DFT results

YbCuP [#189] by r²SCAN => V/N 16.7 Å³/atom
lithium orthogermanate [#63] by HSE => V/N 9.5 Å³/atom; vs measured: volume 9.60 Å³/atom (diffraction)
K2Ni3F9 [P-3m1] by r²SCAN => V/N 12.9 Å³/atom
NaNb2O4 [#58] by GGA-PBE => V/N 13.1 Å³/atom